Task: estimate the r2SCAN result for AlB2-type scandium diboride (+3% shear strain between [11-20] and [0001]).
Answer: intrinsic resistivity at 300 K 8.9 micro-ohm cm
Experimentally, unstrained ScB2 (P6/mmm) has a resistivity of 15 μΩ cm (295 K).

Task: estimate the PBEsol result for Nb1 Ta3 (P4/mmm, No. 123).
Answer: intrinsic resistivity at 300 K 14.4 micro-ohm cm

Q: What does PBEsol give for fluorite-type lanthanum dihydride (+3% biaxial strain in the (001) plane)?
A: The intrinsic resistivity at 300 K is 17.4 micro-ohm cm.
As measured, unstrained LaH2 (Fm-3m) has a resistivity of 30 μΩ cm (295 K).

Q: What does r2SCAN give for fcc iridium (Fm-3m, No. 225) (+2.25% shear strain between [001] and [110])?
A: The intrinsic resistivity at 300 K is 4.8 micro-ohm cm.
Experimentally, unstrained Ir (Fm-3m) has a resistivity of 5.29 μΩ cm (291 K).

Q: What does r2SCAN give for Mo1 Ta1 (P4/nmm, No. 129)?
A: The intrinsic resistivity at 300 K is 6.1 micro-ohm cm.

Task: estimate the PBEsol result for B32 LiGa (-1% biaxial strain in the (001) plane) (remark: doubtful).
Answer: intrinsic resistivity at 300 K 35.7 micro-ohm cm

Task: estimate the PBEsol result for MoSi2-type Ti2Pd (I4/mmm, No. 139) (-1.5% biaxial strain in the (001) plane).
Answer: intrinsic resistivity at 300 K 16.3 micro-ohm cm

Task: estimate the PBEsol result for C2 Ta1 V1 (P-3m1, No. 164).
Answer: intrinsic resistivity at 300 K 30.9 micro-ohm cm